{"formula": "ilmenite-type MnGeO3", "sg": "R-3", "xc": "DFT-PBEsol", "net magnetic moment [μB per atom]": 0.00}
{"formula": "MgZn4Se2Te3", "sg": "R3m", "case": "+1% uniaxial strain along [1-100]", "xc": "DFT-PBEsol", "computed band gap [eV]": 0.59}
{"formula": "ordered Ba0.25Sr0.75S", "sg": "#65", "xc": "PET-OMAD-S+D3(BJ) (machine-learned potential)", "formation energy [eV per atom]": -2.33}
{"formula": "ordered Cd0.4Hg0.4Zn0.2Se", "sg": "#160", "case": "biaxially strained by +1.2% in the (10-10) plane", "xc": "DFT-r2SCAN", "lattice constant a [Å]": 4.251, "lattice constant c [Å]": 53.32, "density [g/cm³]": 6.406, "mean distance to the nearest neighbour [Å]": 2.606, "shortest distance from Hg to its first shell of neighbours [Å]": 2.662, "longest distance from Hg to its first shell of neighbours [Å]": 2.674}
{"formula": "YSc5AlN7", "sg": "#160", "case": "under uniaxial strain of -1% in the [1-100] direction", "xc": "MACE-MPA-0 (machine-learned potential)", "remark": "without LO-TO splitting", "highest zone-center phonon frequency [cm⁻¹]": 655}
{"formula": "MoAuZn", "sg": "#99", "xc": "DFT-HSE06", "volume [Å³ per atom]": 15.6}
{"formula": "MoPt2Au2", "sg": "P-3m1", "case": "+1% uniaxial strain along [1-100]", "xc": "HISS", "density of states within about 0.2 eV of the Fermi level [states/eV per atom]": 0.522, "energy relative to the unstrained cell [meV/atom]": 1.490, "uniaxial stress, positive in tension [GPa]": 2.392}
{"formula": "RbAlIn2I6", "sg": "R3", "xc": "MACE-MPA-0 (machine-learned potential)", "volume [Å³ per atom]": 46.8}
{"formula": "SrPdNi4", "sg": "#187", "xc": "PET-OMat-S (machine-learned potential)", "volume [Å³ per atom]": 15.4}
{"formula": "TaNbMo3", "sg": "#107", "xc": "DFT-PBEsol", "volume [Å³ per atom]": 16.1}
{"formula": "Pd2Sn3", "sg": "#164", "xc": "DFT-PBEsol", "elastic constant C33 [GPa]": 88.63, "elastic constant C44 [GPa]": 19.48, "Poisson's ratio (Hill average)": 0.416, "longitudinal speed of sound in a polycrystal [km/s]": 3.533, "transverse speed of sound in a polycrystal [km/s]": 1.339, "elastic Debye temperature [K]": 161.3}
{"formula": "Y3Au2", "sg": "Cmmm", "xc": "DFT-PBEsol", "formation energy [eV per atom]": -0.65}
{"formula": "geikielite (MgTiO3)", "case": "under uniaxial strain of -3% in the [0001] direction", "xc": "rigid-ion Morse (force field)", "volume [Å³ per atom]": 10.4, "experimental value": "unstrained MgTiO3 (R-3): volume = 10.25 Å³/atom (diffraction)"}
{"formula": "ZnS", "sg": "#156", "case": "biaxially strained by +2% in the (11-20) plane", "xc": "DFT-PBEsol", "energy relative to the unstrained cell [meV/atom]": 6.764, "mean in-plane stress, positive in tension [GPa]": 2.795}
{"formula": "SrLaKSSe2", "sg": "#63", "xc": "r2SCAN+D3(BJ)-ATM", "formation energy [eV per atom]": -1.93}
{"formula": "Ba2Sc2P2N", "sg": "#139", "xc": "SevenNet-l3i5 (machine-learned potential)", "elastic constant C44 [GPa]": 1.82, "Poisson's ratio (Hill average)": 0.263, "longitudinal speed of sound in a polycrystal [km/s]": 3.551, "transverse speed of sound in a polycrystal [km/s]": 2.013, "elastic Debye temperature [K]": 223.0}
{"formula": "BaZnO2", "sg": "#63", "case": "under an applied pressure of 15 GPa", "xc": "DFT-r2SCAN", "remark": "doubtful: two programs disagree under PBEsol", "longest distance from Ba to its first shell of neighbours [Å]": 2.661}
{"formula": "B1 ScSe", "case": "biaxially strained by +1% in the (001) plane", "xc": "DFT-PBEsol", "density of states within about 0.2 eV of the Fermi level [states/eV per atom]": 0.609, "mean Fermi velocity [10⁵ m/s]": 6.530, "energy relative to the unstrained cell [meV/atom]": 2.967, "mean in-plane stress, positive in tension [GPa]": 2.319}
{"formula": "LaSbO4", "sg": "#88", "xc": "WC", "remark": "doubtful", "hole mass (harmonic mean over directions) [m_e]": 3.528}
{"formula": "SrRuNiO6", "sg": "#149", "xc": "PBEsol+SOC", "density of states within about 0.2 eV of the Fermi level [states/eV per atom]": 0.531, "largest spin moment on one atom [μB]": 1.057, "largest orbital moment on one atom, in size [μB]": 0.064}
{"formula": "Sc3IrIn2Al3", "sg": "#189", "xc": "DFT-PBEsol", "remark": "without LO-TO splitting", "highest zone-center phonon frequency [cm⁻¹]": 370}
{"formula": "α-SnS", "sg": "Pnma", "case": "-2.25% uniaxial strain along [010]", "xc": "SCAN+rVV10", "volume [Å³ per atom]": 24.6, "experimental value": "unstrained SnS (Pnma): volume = 24.31 Å³/atom (diffraction)"}
{"formula": "ordered Mg0.5Zn0.5BeS2", "sg": "#111", "case": "biaxially strained by +2% in the (001) plane", "xc": "SOGGA", "computed band gap [eV]": 2.98}
{"formula": "Hf2RhAu3", "sg": "#99", "case": "under uniaxial strain of -1% in the [110] direction", "xc": "DFT-PBEsol", "lowest optical phonon at the zone centre (negative if imaginary) [cm⁻¹]": 70.32}